We ran r2SCAN on LiLuNiSn (space group F-43m) (+1% biaxial strain in the (001) plane) (remark: without LO-TO splitting) and found that its highest zone-center phonon frequency is 378 cm-1.
We ran MS0 on V2ZrSrO8 (space group P-3m1) (remark: doubtful: it includes the strain energy of another functional's geometry) and found that its formation energy is -2.98 eV/atom.
We ran r2SCAN on mercuric oxide (space group I4/m) and found that its volume is 19.8 Å³/atom. Experimentally, HgO (Imm2) has a volume of 16.13 Å³/atom (diffraction).
When Bi4Sb2Se3 (space group P-3m1) is calculated with DSH, the theoretical band gap is 0.57 eV.